Calculated properties

U₂Pd₂Sn [P4/mbm, #127]; BLYP; density of states within about 0.2 eV of the Fermi level: 2.678 states/eV per atom; spin polarisation near the Fermi level: 72.41 %; largest spin moment on one atom: 2.087 μB; vs expt.: ordered moment 2 μB (for U, 10 K, neutron diffraction)
Fe₃GeO₄ [I4̄2m, #121], under an applied pressure of 3 GPa; GGA-PBEsol (remark: not the ground state); density of states within about 0.2 eV of the Fermi level: 0.689 states/eV per atom; spin polarisation near the Fermi level: -98.50 %; largest spin moment on one atom: 3.374 μB
Mn₅CuGa₄ [P4/mmm, #123]; GAM; density of states within about 0.2 eV of the Fermi level: 0.751 states/eV per atom; spin polarisation near the Fermi level: -41.17 %; largest spin moment on one atom: 3.374 μB
HfSc₂Pt₂Ag₃ [Amm2, #38], under an applied pressure of 20 GPa; GGA-PBEsol; density of states within about 0.2 eV of the Fermi level: 0.542 states/eV per atom
Hf3S [P6322]; DFT-LDA; density of states within about 0.2 eV of the Fermi level: 0.493 states/eV per atom; shear modulus (Hill average): 45.41 GPa; Young's modulus (Hill average): 123.6 GPa; elastic constant C11: 212.5 GPa; elastic constant C12: 111.3 GPa; elastic constant C13: 125.5 GPa
NbCr3C2N2 [C2/m]; rMS-RPBEl; density of states within about 0.2 eV of the Fermi level: 0.343 states/eV per atom
hexagonal Cr₂N; r²SCAN; density of states within about 0.2 eV of the Fermi level: 0.982 states/eV per atom; shear modulus (Hill average): 151.6 GPa; Young's modulus (Hill average): 391.2 GPa; elastic constant C11: 511.9 GPa; elastic constant C12: 165.9 GPa; elastic constant C13: 253.3 GPa; vs expt.: Young's modulus 313.8 GPa (hexagonal)
IrCu₃ [C2/m, #12]; GGA-PBEsol; density of states within about 0.2 eV of the Fermi level: 0.682 states/eV per atom; mean Fermi velocity: 3.754 10⁵ m/s
Hf₂ZrN₂ [R3m, #160], under an applied pressure of 10 GPa; DFT-LDA; density of states within about 0.2 eV of the Fermi level: 0.446 states/eV per atom
NbTi₂SSe₅ [P3m1, #156]; vdW-DF-cx; density of states within about 0.2 eV of the Fermi level: 0.454 states/eV per atom
Zr2Te [Cmcm], +3% biaxial strain in the (010) plane; rMS-RPBEl; density of states within about 0.2 eV of the Fermi level: 0.737 states/eV per atom
Y₃Rh₂PdIn₃ [P6̄2m, #189]; r²SCAN; density of states within about 0.2 eV of the Fermi level: 0.565 states/eV per atom
TiRuAs [P6̄2m, #189], in the TiFeAs lattice; GGA-PBEsol; density of states within about 0.2 eV of the Fermi level: 0.690 states/eV per atom
ZrScC4 [P6/mmm]; r²SCAN; density of states within about 0.2 eV of the Fermi level: 0.250 states/eV per atom
ZrTi₂W [P4/mmm, #123]; MS1; density of states within about 0.2 eV of the Fermi level: 1.538 states/eV per atom; mean Fermi velocity: 2.933 10⁵ m/s
Ru3Ni2GeSi4 [Amm2]; GAM; density of states within about 0.2 eV of the Fermi level: 0.245 states/eV per atom